DFT results

PBEsol gives chalcopyrite CuGaSe$_2$ a volume of 21.5 Å³/atom. In experiments on CuGaSe2 (I-42d), the volume is 21.76 Å³/atom (293 K, diffraction).
r2SCAN gives monoclinic ordered Y$_2$Al$_{0.5}$Ga$_{0.5}$N$_3$ (No. 12) a mean electronic relative permittivity of 8.054 and a long-wavelength refractive index (mean over directions) of 2.838.
PBEsol gives SrRhSb (P63/mmc) a bulk modulus of 67 GPa.
r2SCAN gives Ga2S3 (Fddd) a density of 4.088 g/cm³, a mean distance to the nearest neighbour of 2.372 Å, a lattice constant a of 7.057 Å, a lattice constant b of 10.08 Å, a lattice constant c of 21.53 Å and a mean distance from the Ga site to its 6 nearest neighbours of 2.486 Å. Experimentally, Ga2S3 (β) has a density of 3.63 g/cm³ (300 K).